Within PET-OMat-S (machine-learned potential), Ag₃AuCl₄ (I4/mmm, tetragonal) is found to have a compression modulus of 37 GPa.
Within PBE, AuCu3-type ScIn₃ is found to have a compression modulus of 56 GPa.
Within PET-OMat-S (machine-learned potential), ZrMoN₂ (P-3m1, trigonal) is found to have a compression modulus of 259 GPa.
Within LDA, Mg₃CuO₄ (Pm-3m, cubic) is found to have a compression modulus of 181 GPa.
Pd₂In (P6₃/mmc, hexagonal) was studied in PET-MAD-S 1.6 (machine-learned potential), where its compression modulus equals 130 GPa.
Within SevenNet-l3i5 (machine-learned potential), rock-salt TiN (Fm-3m) is found to have a compression modulus of 290 GPa. Experimentally, it has a bulk modulus of 318 GPa (rock-salt).
Within r2SCAN+D3(BJ), BiSbSe2Te (R3m) is found to have a compression modulus of 34 GPa. Measurements on BiSbSe2Te (alloy, R-3m) find a bulk modulus of 46.5 GPa (high-pressure X-ray diffraction).
Within Stillinger-Weber (force field), Cd₂HgZn₃S₆ (P3m1, trigonal) is found to have a compression modulus of 81 GPa.
Within PET-OMAD-S (machine-learned potential), PbPt₃S₄ (Pmmm, orthorhombic) is found to have a compression modulus of 84 GPa.
Within GFN1-xTB (tight binding), Ga8P5As3 (Pm) is found to have a compression modulus of 65 GPa.
Mg₄Ta₂Se₉ (P-3c1, trigonal) was studied in MACE-MPA-0 (machine-learned potential), where its compression modulus equals 50 GPa.
HfZr3Si4 (Pm) was studied in PET-MAD-S 1.6 (machine-learned potential), where its compression modulus equals 132 GPa.
TaMoN2 (Pmm2) was studied in MACE-MPA-0 (machine-learned potential), where its compression modulus equals 418 GPa.
GeSn₂N₄ (R3m, rhombohedral) was studied in SevenNet-0 (machine-learned potential), where its compression modulus equals 160 GPa.
CdZnO2 (P-4m2) was studied in LDA, where its compression modulus equals 138 GPa.
In₅P₂As₂Sb (R3m, rhombohedral) was studied in PET-OMAD-S (machine-learned potential), where its compression modulus equals 54 GPa.
TaSiC₂ (P3m1, trigonal) was studied in PET-OMAD-S (machine-learned potential), where its compression modulus equals 207 GPa.
Within LDA, rhombohedral KNbO₃ is found to have a compression modulus of 171 GPa. Experimentally, KNbO3 (perovskite, Amm2) has a bulk modulus of 138 GPa.
Within SevenNet-l3i5 (machine-learned potential), CaCdSi₂O₆ (C2/c, monoclinic) is found to have a compression modulus of 74 GPa.
Within PBE, ScP (Fm-3m, cubic) (with the lattice vectors of PrP) is found to have a compression modulus of 23 GPa.
Within LDA, TlAlSe₂ (I4/mcm, tetragonal) is found to have a compression modulus of 39 GPa.
IrAl₃ (Pmm2, orthorhombic) was studied in PET-OMAD-S (machine-learned potential), where its compression modulus equals 151 GPa.
Within PET-OMAD-S (machine-learned potential), Hf₂Zr₃NbN₆ (P3m1, trigonal) is found to have a compression modulus of 245 GPa.
SnSi₅ (P3m1, trigonal) was studied in PBE+rVV10L, where its compression modulus equals 76 GPa.
Within PET-MAD-S 1.6 (machine-learned potential), Pb₂NI (R-3m, rhombohedral) is found to have a compression modulus of 52 GPa.
Ta₄C₃N (Pm-3m, cubic) was studied in PET-OMAD-S (machine-learned potential), where its compression modulus equals 309 GPa.
Within PET-MAD-S 1.6 (machine-learned potential), GaLuO3 (R3) is found to have a compression modulus of 153 GPa.
Within PBE, ordered Sr₀.₅Ba₀.₅O (R-3m, rhombohedral) (external pressure of 4 GPa) is found to have a compression modulus of 93 GPa.
Within MACE-MPA-0 (machine-learned potential), LiAsO₂ (R-3m, rhombohedral) is found to have a compression modulus of 70 GPa.
In₂ScAlO₆ (P-6m2, hexagonal) was studied in r2SCAN, where its compression modulus equals 186 GPa.
Within LDA, ScYN₂ (P4/mmm, tetragonal) (with the lattice vectors of ScInN₂) is found to have a compression modulus of 260 GPa.
Within rigid-ion Morse (force field), MgZnSn₂O₆ (Cm, monoclinic) is found to have a compression modulus of 91 GPa.